Simulation summary

Mo5SiP2 (space group I4/mcm)
functional: r2SCAN
mean atomic volume: 14 A^3/atom

LaZnGeI (space group P-3m1)
functional: r2SCAN+D4
remark: without LO-TO splitting
highest Γ-point phonon frequency: 203 cm^-1

S3 Sc2 (space group C2/m, #12)
functional: DD-r2SCANH
computed E_g: 2.2 eV
lab value: S3 Sc2 (Fddd): band gap = 2.53 eV (powder, diffuse reflection spectroscopy)

As1 Ca3 Cl3 (space group Pm3̄m, #221)
functional: r2SCAN+rVV10
theoretical density: 2.68 g/cc
energy relative to competing phases: -26 meV per atom
E_coh: 4.31 eV/atom

As1 F1 Th1 (space group P4/nmm, #129)
functional: HSE06
computed E_g: 0.0 eV

Ag1 Cu1 S4 Sb2 (space group Pmn2₁, #31)
functional: r2SCAN+rVV10
theoretical density: 5.16 g/cc
energy relative to competing phases: 16 meV per atom

La1 Si3 Ti1 (space group P6₃/mmc, #194)
functional: phonons alone in PBEsol, at 300 K
electron MFP at 300 K: 13.4 nm

K1 P7 (space group P2₁/m, #11)
functional: HSE06
computed direct gap E_g^dir: 2.20 eV